First-principles data

- hexagonal BN, freestanding sheet, 1 layer: hybrid DFT (HSE06) calculated minimum direct band gap 6.167 eV [observed: BN (hexagonal (layered), P63/mmc): smallest direct gap = 6.42 eV (film, 300 K, photocurrent excitation spectroscopy)]